DFT results

We ran HSEsol on a sheet of ordered Sn$_{0.5}$Ge$_{0.5}$Se$_2$ and found that its computed smallest direct gap is 0.963 eV. We ran DFT (r2SCAN) on rock-salt sodium iodide (at 1 GPa) and found that its computed smallest direct gap is 4.640 eV. As measured, NaI (Fm-3m) at ambient pressure has a band gap of 5.8 eV. When tetragonal Li$_4$Ti$_2$SiGeO$_{10}$ [P-4m2, no. 115] ((001) in-plane biaxial strain of +2.4%) is calculated with DFT-PBEsol, the computed smallest direct gap is 3.659 eV. We ran hybrid DFT (HSE06) on trigonal lanthanum scandate (LaScO$_3$) [P3m1, no. 156] (at 3 GPa) and found that its computed smallest direct gap is 5.388 eV. Experimentally, LaScO3 (Pnma) at ambient pressure has a band gap of 6.0 eV (onset of optical conductivity).